First-principles data

r²SCAN predicts that the (0001) surface of V3S4 (P63/m) (4.8 Å film) has a computed E_gap of 0.00 eV.
HSE06@PBE gives a (001) slab of K2NiF4-type barium orthoplumbate (20.1 Å film) a computed E_gap of 2.33 eV. Experiment gives Ba2PbO4 (I4/mmm) an optical gap of 1.45 eV (from a Tauc plot, at an unstated temperature, by diffuse reflectance, on a powder).
HSE06@PBE predicts that a (101̄0) slab of LuF₃ (lutetium(III) fluoride) (#164) (6.7 Å film) has a computed E_gap of 9.54 eV.
HSE06@PBE predicts that NaCl-type baria has a computed E_gap of 3.45 eV. In the lab, it shows a band gap of 4.2 eV (single crystal).
rev-vdW-DF2 gives a (110) slab of CaCl₂ (calcium dichloride) (#225) (7.0 Å film) a computed E_gap of 3.96 eV. In experiments on bulk CaCl2 (Pnnm), the band gap is 10.5 eV (single crystal, XPS and quantum yield).
DFT-LDA predicts that a (101̄0) slab of NiAg (#166) (3.9 Å film) has a computed E_gap of 0.00 eV.
HSE06@PBE gives BaSr₂Si₆N₂O₁₂ (#147) a computed E_gap of 6.40 eV.
HSEsol predicts that cubic antiperovskite Ca₃GeO (#221) has a computed E_gap of 0.48 eV. When Ca3GeO (Imma) is measured, the optical gap is 0.8 eV (from a Tauc plot for a direct gap, at room temperature, by diffuse reflectance, on a pressed powder).
PW91 gives a (112̄0) slab of ZrTi₂C (#194) (7.6 Å film) a computed E_gap of 0.00 eV.
BLYP predicts that a (001) slab of LaAsO₃ (#11) (18.2 Å film) has a computed E_gap of 2.71 eV.
HSE06@PBE predicts that CdHgZn₂S₄ (#156) has a computed E_gap of 1.64 eV.
GGA-PBE gives BaSrTiSnO₆ (#47) a computed E_gap of 2.33 eV.
r2SCAN+rVV10 gives Sn₂SiGeO₈ (#71) a computed E_gap of 2.13 eV.
DFT-LDA predicts that a (010) slab of scotlandite (lead sulphite) (5.4 Å film) has a computed E_gap of 3.20 eV.
PBE0 gives NaLiS₃ (#36) a computed E_gap of 2.81 eV.
DFT-LDA gives a (110) slab of chalcopyrite zinc germanium diarsenide (7.9 Å film) a computed E_gap of 0.30 eV. Experimentally, bulk ZnGeAs2 (chalcopyrite, I-42d) has a band gap of 1.15 eV (300 K).